First-principles data

Cs8(NO2)(N3)7 (Pc), (011) surface by r²SCAN => γ_surf 0.16 J/m^2
SrLa3Sc2Mg2Ge4H3 (P4/nmm) by r²SCAN => weighted surface energy of the Wulff shape 0.72 J/m^2, percentage area of the main crystallographic form in the equilibrium habit 59 %, degree of flatness of the equilibrium particle shape 2.88, elongation ratio of the Wulff shape 1, sphericity (Wulff construction) 0.75, formation energy of a 5 nm nanoparticle -0.630 eV atom⁻¹
Ca9H18O17Te (Cm, #8) by r²SCAN+rVV10 => mean atomic volume 11.8 Å^3/atom
La4Ni3 (I-43d) by GGA-PBEsol => mean atomic volume 23.6 Å^3/atom
AsGaMgS (R3m, #160) by HSE06 => calculated E_g (direct) 2.02 eV, calculated electronic band gap E_g with SOC included 1.91 eV
FeIr3 (P63/mmc) by r²SCAN => mean atomic volume 13.8 Å^3/atom
Cl24Li6NaPb8 (C2, #5), (10-1) slab by r²SCAN (remark: perhaps lowered by a distortion) => γ_surf 0.16 J/m^2
neodymium indate (Pnma, #62) by HSE06 (remark: without spin-orbit coupling) => HSE06 conduction-band complexity factor 1, HSE06 electron effective mass along the lightest direction 0.37 m_0, HSE06 electron effective mass along the heaviest direction 0.43 m_0, minimum vertical separation between the two lowest conduction bands near the CBM (HSE06) 2.24 eV, assured n-type complexity factor calculated with the HSE06 hybrid functional 1, assured HSE06 electron DOS effective mass 0.39 m_0
TiSn2 (Fddd) by r²SCAN+rVV10 => modulus of rigidity 55 GPa, elastic modulus (E) 140 GPa
CsY10O10 (P4/nmm) by r²SCAN+rVV10 => max. atomic moment 0.13 μB, μ_0M_s 0.02 T, abs((N_↑ − N_↓)/(N_↑ + N_↓)) at E_F 3 %
GaO16Sr8V3 (C2/m, #12) by r²SCAN+U (remark: the magnetic order is undecided) => max. atomic moment 0.76 μB, μ_0M_s 0.06 T, energy change from FM to the most stable non-FM ordering 0.0 meV per magnetic atom
NbNi (R-3m) by r²SCAN (remark: the magnetic order is undecided) => magnetic moment per atom 0.13 Bohr magnetons per atom
Al3Cu26PtSc6 (P-4m2, #115), (001) slab by r²SCAN => γ_surf 1.75 J/m^2
CaCu9In2 (P4/mbm, #127), (210) slab by r²SCAN => γ_surf 1.34 J/m^2
AlCa3Li4N6P (P2/m, #10) by HSE06 => calculated bandgap energy 3.21 eV
YMnZr5Mo11O48 (Cm) by HSE06 => calculated bandgap energy 2.55 eV
AlLaN2 (Pna2_1, #33) by r²SCAN => magnetic moment per atom 0.00 Bohr magnetons per atom
praseodymium tetraboride (P4/mbm, #127) by r²SCAN => bulk modulus 178 GPa
IrNi2O8Pt (Cmmm, #65) by r²SCAN+U => bulk modulus 184 GPa
HfZn (Pm-3m) by GGA-PBEsol => modulus of rigidity 53 GPa, elastic modulus (E) 139 GPa
Na5WSbSe8 (P-4) by r²SCAN+rVV10 => modulus of rigidity 8 GPa, elastic modulus (E) 21 GPa
aluminum (Immm, #71) by r²SCAN => mean atomic volume 17.1 Å^3/atom; vs measured: Al (Fm-3m): volume = 16.41 Å³/atom (diffraction)
Y5Se6S2 (P4332) by r²SCAN => enthalpy of formation -2.06 eV atom⁻¹
Ga2Mn (P-1, #2) by r²SCAN => density 7.12 g/cm3, decomposition energy (negative if stable) 84 meV/atom, cohesion energy 3.07 eV atom⁻¹, density of states at the Fermi level 0.46 per eV per atom
Hf2Te3 (P-4m2, #115) by rev-vdW-DF2 => magnetic moment per atom 0.00 Bohr magnetons per atom
perovskite gadolinium scandate by r²SCAN => mean atomic volume 12.5 Å^3/atom; vs measured: volume = 12.47 Å³/atom (diffraction)
Co3Mn2Sb2 (R3m, #160) by r²SCAN => magnetic moment per atom 1.29 Bohr magnetons per atom; vs measured: Co1.5MnSb (alloy, L2_1/C1_b): saturation moment per atom = 1.4 μB
Cu3VTe4 (P3m1) by r²SCAN+rVV10 => enthalpy of formation -0.15 eV atom⁻¹
Ba9In3O2 (P-3m1, #164) by r²SCAN => density 5.13 g/cm3, decomposition energy (negative if stable) 33 meV/atom, cohesion energy 3.30 eV atom⁻¹, density of states at the Fermi level 0.95 per eV per atom
InMo3O6 (Cm) by r²SCAN => mean atomic volume 15.2 Å^3/atom
chromium molybdate (R-3, #148) by r²SCAN+U => density 3.42 g/cm3, decomposition energy (negative if stable) -20 meV/atom
HfMnO3 (R-3, #148) by r²SCAN+U+rVV10 => magnetic moment per atom 0.00 Bohr magnetons per atom